Simulation summary

## chalcopyrite LiInTe2 (space group I-42d), +4.5% biaxial strain in the (001) plane, other dimensions held
HSE06 hybrid DFT results
computed min. direct gap: 1.930 eV
lab value: unstrained LiInTe2 (chalcopyrite, I-42d): band gap = 1.46 eV

## PtTe2, sheet
GGA-PBEsol results
mean in-plane stiffness (2D Young's modulus): 62.62 N/m

## Ga4PAs3 (space group Amm2), uniaxial strain ∥ [100]: +1.2%
HSE06@PBE results
computed Eg: 1.10 eV
lab value: Ga4PAs3 (alloy, F-43m): band gap = 1.72 eV (film, photoluminescence)

## MnWCoNi (space group Fmmm), (001) in-plane biaxial strain of +0.75%
r2SCAN meta-GGA results
computed Eg: 0.00 eV

## Mg2SnSe3 (space group Immm), using the Mg2SnS3 cell parameters
GGA-PBE results
orientationally averaged effective hole mass (harmonic average): 0.173 m0

## PbMgSeTe (space group R3m)
r2SCAN meta-GGA results
orientationally averaged effective hole mass (harmonic average): 0.297 m0

## TiSiO4 (space group R3m)
r2SCAN meta-GGA results
remark: doubtful
conduction-band effective mass: 3.49 m0

## TaZrC2 (space group P4/mmm)
GGA-PBE results
bulk modulus: 272 GPa

## V3C2F (space group P-4m2), +2.4% biaxial strain in the (001) plane, other dimensions held
PET-OMat-S (machine-learned potential) results
energy difference ΔE with respect to the unstrained lattice: 537.4 meV/atom
mean in-plane stress σ∥ (positive = tensile): 7.195 GPa

## Co2FeAl3O8 (space group R-3m)
r2SCAN meta-GGA results
highest spin magnetic moment among all atomic sites: 4.090 μ_B

## wurtzite SiGe (space group P63mc), +3% biaxial strain in the (0001) plane
PET-OMat-S (machine-learned potential) results
energy difference ΔE with respect to the unstrained lattice: 20.95 meV/atom
mean in-plane stress σ∥ (positive = tensile): 4.798 GPa

## Co2PdNi2 (space group R-3m)
DFT-LDA results
DOS near EF (about ±0.2 eV): 1.232 states/eV per atom
spin polarization near the Fermi level: -72.52 %
highest spin magnetic moment among all atomic sites: 1.798 μ_B

## IrPtSi2 (space group P2_1/m), (010) in-plane biaxial strain of -1%
GGA-PBE results
volume: 14.8 Å³ per atom

## Ga5AlN6 (space group P31m)
DFT-LDA results
conduction-band effective mass: 0.19 m0

## Ba2TiZrO6 (space group P4/mmm), under an applied pressure of 1.5 GPa
GGA-PBEsol results
a: 4.085 Å
c-axis length: 8.108 Å
theoretical density: 6.256 g cm⁻³
⟨dNN⟩: 2.167 Å
minimum distance from Zr to its nearest neighbors: 2.043 Å
largest Zr–ligand distance in the first coordination shell: 2.115 Å

## O3-NaCoO2
GGA-PBEsol results
Voigt–Reuss–Hill shear modulus: 93.21 GPa
VRH Young's modulus: 232.3 GPa
single-crystal elastic constant C11: 334.7 GPa
single-crystal elastic constant C12: 94.42 GPa
single-crystal elastic constant C13: 78.16 GPa